First-principles data

r2SCAN predicts that thortveitite (Sc2Si2O7) has a mean linear thermal expansion at 300 K of 2.7 ppm/K, a mean linear thermal expansion from 300 to 1000 K of 4.1 ppm/K, a fully quasi harmonic thermal expansion at 300 K of 2.8 ppm/K, a mean Gruneisen parameter at 300 K of 0.58, a thermal pressure at 300 K of 1.4 MPa/K and a zero point swelling of 0.66 % of volume. Measurements on it find a linear thermal expansion coefficient of 5.37 10⁻⁶/K (ceramic, 298 to 1723 K). r2SCAN+rVV10 gives Bi2MnTe4 (R-3m) a mean linear thermal expansion at 300 K of 14.8 ppm/K, a mean linear thermal expansion from 300 to 1000 K of 15.0 ppm/K, a mean Gruneisen parameter at 300 K of 1.04, a thermal pressure at 300 K of 1.3 MPa/K, a zero point swelling of 0.29 % of volume and a volume at 300 K of 32.39 Å³/atom. As measured, it has a volume of 31.69 Å³/atom (diffraction). r2SCAN+rVV10 gives Td-WTe2 a mean linear thermal expansion at 300 K of 6.6 ppm/K, a mean linear thermal expansion from 300 to 1000 K of 6.5 ppm/K, a fully quasi harmonic thermal expansion at 300 K of 6.9 ppm/K, an electrons part of thermal expansion of -0.2 ppm/K, a mean Gruneisen parameter at 300 K of 0.39 and a thermal pressure at 300 K of 0.58 MPa/K. r2SCAN gives cubic Ga8BiAs7 (F-43m, cubic) a mean linear thermal expansion at 300 K of 7.1 ppm/K, a mean linear thermal expansion from 300 to 1000 K of 7.6 ppm/K, a fully quasi harmonic thermal expansion at 300 K of 7.3 ppm/K, a mean Gruneisen parameter at 300 K of 0.86, a thermal pressure at 300 K of 1.4 MPa/K and a zero point swelling of 0.38 % of volume. r2SCAN+U gives tetragonal MgV2O4 (I41/a, tetragonal) a mean linear thermal expansion at 300 K of 5.2 ppm/K, a mean linear thermal expansion from 300 to 1000 K of 6.8 ppm/K, a fully quasi harmonic thermal expansion at 300 K of 5.3 ppm/K, a mean Gruneisen parameter at 300 K of 0.94, a thermal pressure at 300 K of 2.7 MPa/K and a zero point swelling of 0.77 % of volume. r2SCAN predicts that FeB-type MnB (Pnma) has a mean linear thermal expansion at 300 K of 7.1 ppm/K, a mean linear thermal expansion from 300 to 1000 K of 9.0 ppm/K, a fully quasi harmonic thermal expansion at 300 K of 7.3 ppm/K, an electrons part of thermal expansion of 0.1 ppm/K, a mean Gruneisen parameter at 300 K of 1.53 and a thermal pressure at 300 K of 5.3 MPa/K. r2SCAN predicts that monoclinic SrAl2O4 (P21, monoclinic) has a mean linear thermal expansion at 300 K of 7.6 ppm/K, a mean linear thermal expansion from 300 to 1000 K of 9.1 ppm/K, a fully quasi harmonic thermal expansion at 300 K of 7.8 ppm/K, a mean Gruneisen parameter at 300 K of 0.92, a thermal pressure at 300 K of 1.9 MPa/K and a zero point swelling of 0.74 % of volume. r2SCAN+rVV10 predicts that tetragonal Al2SbAs (I-42d, tetragonal) has a mean linear thermal expansion at 300 K of 4.5 ppm/K, a mean linear thermal expansion from 300 to 1000 K of 5.2 ppm/K, a fully quasi harmonic thermal expansion at 300 K of 4.6 ppm/K, a mean Gruneisen parameter at 300 K of 0.62, a thermal pressure at 300 K of 0.89 MPa/K and a zero point swelling of 0.41 % of volume. r2SCAN gives FeCo3 (P4/mmm) a mean linear thermal expansion at 300 K of 8.2 ppm/K, a mean linear thermal expansion from 300 to 1000 K of 8.9 ppm/K, a fully quasi harmonic thermal expansion at 300 K of 8.6 ppm/K, a mean Gruneisen parameter at 300 K of 1.44, a thermal pressure at 300 K of 4.9 MPa/K and a zero point swelling of 0.45 % of volume. r2SCAN predicts that β-PbO2 has a mean linear thermal expansion at 300 K of 4.3 ppm/K, a mean linear thermal expansion from 300 to 1000 K of 5.7 ppm/K, a fully quasi harmonic thermal expansion at 300 K of 4.4 ppm/K, a mean Gruneisen parameter at 300 K of 0.71, a thermal pressure at 300 K of 1.7 MPa/K and a zero point swelling of 0.62 % of volume. As measured, PbO2 (P42/mnm) has a linear thermal expansion coefficient of 7.9 10⁻⁶/K (298 to 366 K). r2SCAN gives orthorhombic CaRuO3 (Pnma, orthorhombic) a mean linear thermal expansion at 300 K of 8.6 ppm/K, a mean linear thermal expansion from 300 to 1000 K of 10.3 ppm/K, a fully quasi harmonic thermal expansion at 300 K of 9.0 ppm/K, an electrons part of thermal expansion of 0.1 ppm/K, a mean Gruneisen parameter at 300 K of 1.64 and a thermal pressure at 300 K of 4.8 MPa/K. r2SCAN gives Hf2(CN2)N2 (P-3m1) a mean linear thermal expansion at 300 K of 7.1 ppm/K, a mean linear thermal expansion from 300 to 1000 K of 8.1 ppm/K, a fully quasi harmonic thermal expansion at 300 K of 7.4 ppm/K, a mean Gruneisen parameter at 300 K of 1.63, a thermal pressure at 300 K of 3.7 MPa/K and a zero point swelling of 0.61 % of volume. r2SCAN+rVV10 gives BaAgAs (P63/mmc) a mean linear thermal expansion at 300 K of 14.4 ppm/K, a mean linear thermal expansion from 300 to 1000 K of 14.7 ppm/K, a fully quasi harmonic thermal expansion at 300 K of 15.6 ppm/K, a mean Gruneisen parameter at 300 K of 1.49, a thermal pressure at 300 K of 2.2 MPa/K and a zero point swelling of 0.34 % of volume. r2SCAN gives cubic GeSi7 (P-43m, cubic) a mean linear thermal expansion at 300 K of 3.4 ppm/K, a mean linear thermal expansion from 300 to 1000 K of 4.4 ppm/K, a fully quasi harmonic thermal expansion at 300 K of 3.4 ppm/K, a mean Gruneisen parameter at 300 K of 0.57, a thermal pressure at 300 K of 0.93 MPa/K and a zero point swelling of 0.47 % of volume. r2SCAN predicts that orthorhombic Nb2B3 (Cmcm, orthorhombic) has a mean linear thermal expansion at 300 K of 5.5 ppm/K, a mean linear thermal expansion from 300 to 1000 K of 7.0 ppm/K, a fully quasi harmonic thermal expansion at 300 K of 5.6 ppm/K, a mean Gruneisen parameter at 300 K of 1.63, a thermal pressure at 300 K of 4.6 MPa/K and a zero point swelling of 0.70 % of volume. r2SCAN predicts that monoclinic Nb2O2F3 (C2/c, monoclinic) has a mean linear thermal expansion at 300 K of 3.1 ppm/K, a mean linear thermal expansion from 300 to 1000 K of 4.3 ppm/K, a fully quasi harmonic thermal expansion at 300 K of 3.1 ppm/K, a mean Gruneisen parameter at 300 K of 0.36, a thermal pressure at 300 K of 0.93 MPa/K and a zero point swelling of 0.55 % of volume.